* (010)-oriented Ta₃CN₂ surface [Amm2, no. 38], 13.8 Å film: PW91 vacuum work function 4.55 eV
* (11-20)-oriented PbSiGe₂ surface [P3m1, no. 156], 4.1 Å film: PBEsol vacuum work function 4.50 eV
* (001)-oriented Ni₃Al₄ surface [C2/m, no. 12], 12.4 Å film: RPBE vacuum work function 4.23 eV
* (11-20)-oriented PdPtSbSn surface [P3m1, no. 156], 4.1 Å film: PBE vacuum work function 4.48 eV
* L10 PtNi [P4/mmm], (110) surface, 9.5 Å film: PBEsol vacuum work function 5.47 eV
* ScAu₂In, film, in (110) orientation,, about 7 Å thick, with Li for the outermost Au: AM05 vacuum work function 3.37 eV
* Ni2GaAs [Pmn21], (100) surface, 6.9 Å film: LDA vacuum work function 4.82 eV
* YTlGe [Cmcm], (010) surface, 10.3 Å film: PBE vacuum work function 3.35 eV
* (11-20)-oriented CrSi surface [P6₃/mmc, no. 194], 6.2 Å film: PBE (remark: doubtful) vacuum work function 5.03 eV; vs expt.: CrSi (P213): work function 3.47 eV (298 K)
* (100)-oriented Fe₂As surface [P4/nmm, no. 129], 8.9 Å film: PBEsol vacuum work function 4.66 eV
* Fe3Ni2 [C2/m], (100) surface, 5.7 Å film: PBEsol vacuum work function 4.71 eV
* (11-20)-oriented SrGeTeS₆ surface [P312, no. 149], 9.5 Å film: r2SCAN (remark: doubtful: the cells may differ in a second way, such as a distortion that only some of them made, so their differences needn't come from the stated change) vacuum work function 5.68 eV
* (11-20)-oriented AlBNSb surface [R3m, no. 160], 8.5 Å film: LDA vacuum work function 4.43 eV
* (0001)-oriented RuCo₂ surface [P-3m1, no. 164], 18.7 Å film: vdW-DF-C09 vacuum work function 4.89 eV
* CeNi2GaAs [I4mm], (100) surface, 6.1 Å film: PBEsol vacuum work function 3.91 eV
* (010)-oriented AuCuSb surface [Pmm2, no. 25], 14.7 Å film: PBEsol vacuum work function 4.84 eV
* TaNbSb2 [Imm2], (100) surface, 7.3 Å film: PBE vacuum work function 4.41 eV
* 1T-TaS₂ [P-3m1, no. 164], two-dimensional crystal, 5 layers: r2SCAN vacuum work function 5.13 eV; vs expt.: TaS2 (P-3m1): work function 5.2 eV
* ordered Sn₀.₇₅Ge₀.₂₅TeSe, two-dimensional crystal: PBEsol (remark: doubtful) vacuum work function 4.96 eV
* (100)-oriented TaMo₂ surface [Fmmm, no. 69], 9.5 Å film: PBEsol vacuum work function 4.04 eV
* (100)-oriented ordered Ta₀.₂Nb₀.₈Ru surface [C2/m, no. 12], 13.2 Å film: r2SCAN vacuum work function 3.95 eV
* Mo3Ge2Si4 [C2/m], (001) surface, 12.4 Å film: PBE vacuum work function 4.52 eV
* (100)-oriented BaAl₄ surface [I4/mmm, no. 139], 4.5 Å film: PBEsol vacuum work function 3.48 eV
* (110)-oriented WGeSi surface [I4mm, no. 107], 11.6 Å film: PBE vacuum work function 4.34 eV